First-principles data

The (100) facet of WPd3 (space group Pmmn, orthorhombic) (d_slab = 6.8 Å) was studied in rev-vdW-DF2, where its work function equals 5.13 eV.
P on the Sb site (P_Sb) in SbTe5 (space group P2/m, monoclinic) (substitution level 1/4) was studied in DFT (LDA) (remark: doubtful: the cells may differ in a second way, such as a distortion that only some of them made, so their differences needn't come from the stated change), where its density of states within about 0.4 eV of the Fermi level equals 0.390 states/eV per atom.
Zn on the Ag site (Zn_Ag) in Cr2AgS4 (space group I41/amd, tetragonal) (substitution level 1/4) was studied in DFT-PBEsol, where its substitution energy equals -1.37 eV.
Within HSEsol, TaSn2 (space group I4/mcm, tetragonal) is found to have a density of states within about 0.4 eV of the Fermi level of 0.465 states/eV per atom.
The (101) facet of Pt4Au (space group I4/m, tetragonal) (d_slab = 10.0 Å) was studied in DFT-r2SCAN, where its mean distance to the nearest neighbour equals 2.664 Å, its distance between the film's outermost nuclei equals 8.765 Å and its shortest distance between two atoms equals 2.605 Å.
Within DFT-r2SCAN, the (100) surface of In3Ga2As3Sb2 (space group Imm2) (4.3 Å film) is found to have an electron affinity of 4.04 eV.
Al2GeO5 (space group Cmcm, orthorhombic) was studied in DFT-HSE06, where its calculated smallest direct gap equals 6.109 eV.
Within DFT (LDA), Pd on the Cu site (Pd_Cu) in Cu2B2S3Se (space group C2, monoclinic) (substitution level 1/8) (remark: doubtful: it includes the strain energy of another functional's geometry) is found to have a substitution energy of 0.97 eV.
The (001) surface of TaAsTe (space group Immm) (19.3 Å film) was studied in DFT-r2SCAN, where its mean distance to the nearest neighbour equals 2.766 Å, its distance between the film's outermost nuclei equals 18.37 Å and its shortest distance between two atoms equals 2.640 Å.
The (11-20) surface of Sn2GeSe3 (space group P3m1) (8.2 Å film) was studied in DFT-HSE06, where its surface energy equals 0.14 J/m2.
Within DFT-PBEsol, the (110) facet of IrRh2Al3 (space group P4/mmm, tetragonal) (d_slab = 8.4 Å) is found to have a surface energy of 2.14 J/m2.
Within WC, Y2Sc4As3Te3 (space group P-1, triclinic) (remark: doubtful: it includes the strain energy of another functional's geometry) is found to have an energy of mixing from Sc2AsTe and Y2AsTe in the R-3m structure of 10.10 meV/atom.
The (10-10) facet of GdPt2In (space group P63/mmc, hexagonal) (d_slab = 3.9 Å) was studied in DFT-r2SCAN, where its density of states within about 0.2 eV of the Fermi level equals 0.546 states/eV per atom and its largest spin moment on one atom equals 6.857 μB.
Within PBEsol0, P on the In site (P_In) in indium niobate (space group P2/c, monoclinic) (substitution level 1/4) is found to have a calculated widest gap near the Fermi level of 3.318 eV and a calculated gap between filled and empty levels of 3.318 eV.
yttrium niobate (space group P2/c, monoclinic) was studied in HSEsol, where its calculated band gap equals 4.99 eV. When YNbO4 (monoclinic fergusonite, C2/c) is measured, the band gap is 4.55 eV (powder, UV-vis diffuse reflectance).
Within DFT-r2SCAN, Pb on the In site (Pb_In) (next to 2 Sb and 4 Se) in In2SbSe (space group P4/mmm, tetragonal) (substitution level 1/16) (remark: doubtful) is found to have a substitution energy of 0.04 eV.
Within DFT (LDA), S on the Sb site (S_Sb) in GaAl3N2Sb2 (space group Cmm2, orthorhombic) (substitution level 1/8) is found to have a density of states within about 0.4 eV of the Fermi level of 0.233 states/eV per atom.
Within DFT-r2SCAN, a neutral missing Rh atom (V_Rh) in Rh3Pt (space group Pm-3m, cubic) (32-atom supercell) is found to have a mean outward shift of the defect site's first shell of neighbours of -0.028 Å and a largest shift of a host atom of 0.049 Å.
A sheet of Hf4SSe6Te (space group Cm, monoclinic) (thickness 1 layer) was studied in rVV10, where its electron affinity equals 5.00 eV.
Ag3InAl2Se6 (space group I-4, tetragonal) was studied in DFT-PBEsol, where its energy of formation equals -0.50 eV/atom.
The (010) facet of BaCu2Al (space group Pmmn, orthorhombic) (d_slab = 3.5 Å) was studied in DFT-PBEsol (remark: doubtful), where its density of states within about 0.2 eV of the Fermi level equals 0.796 states/eV per atom.
Within HISS, the (11-20) facet of Sc4C2F (space group R-3m, rhombohedral) (d_slab = 8.2 Å) is found to have a calculated band gap of 0.00 eV.
Within DFT-PBEsol, ZrNb2Si2C5 (space group P3m1, trigonal) is found to have a density of states within about 0.4 eV of the Fermi level of 0.299 states/eV per atom.
Within DFT-PBEsol, Lu4Te3S3O (space group C2, monoclinic) is found to have a volume of 23.7 Å³/atom.
Within r²SCAN+SOC, the (100) facet of TaWAu (space group P4/nmm, tetragonal) (d_slab = 6.6 Å) is found to have a work function of 4.22 eV.
Neutral Rb on the Fr site (Rb_Fr) in Fr2RbGaF6 (space group Fm-3m, cubic) (30-atom host supercell, chemical potentials taken from the elemental phases) was studied in PET-MAD-S 1.6 (machine-learned potential), where its defect formation energy equals -0.05 eV.
Within DFT-r2SCAN, the (0001) facet of Cu2Sn3 (space group R-3c, rhombohedral) (d_slab = 7.9 Å) is found to have a mean distance to the nearest neighbour of 2.559 Å, a distance between the film's outermost nuclei of 7.090 Å and a shortest distance between two atoms of 2.344 Å.
Li on the Cu site (Li_Cu) (site 1 of 3) in Pt3Cu5 (space group Cmmm, orthorhombic) (substitution level 1/20) was studied in DFT-r2SCAN, where its lattice constant a equals 7.188 Å, its lattice constant b equals 7.597 Å, its lattice constant c equals 3.820 Å, its mean distance from the doped site to its 12 nearest neighbours equals 2.644 Å and its change in volume per atom equals 0.082 %.
Br on the I site (Br_I) (site 1 of 2) in a sheet of zirconium diiodide (substitution level 1/24) was studied in DFT-PBEsol, where its electron affinity equals 3.69 eV.
Within DFT-PBEsol, Mg2GeSiN4 (space group Pmn21, orthorhombic) (remark: doubtful) is found to have a hole mass (harmonic mean over directions) of 1.373 m_e.
Within r²SCAN+rVV10, PdAl2 (space group Fm-3m) (remark: doubtful) is found to have a density of states within about 0.4 eV of the Fermi level of 0.329 states/eV per atom.
Within DFT-PBEsol, the (010) facet of Cd2HgO3 (space group Imm2, orthorhombic) (d_slab = 21.7 Å) (remark: doubtful: the gap is so narrow that the bands may be crossed or inverted) is found to have a calculated band gap of 0.03 eV.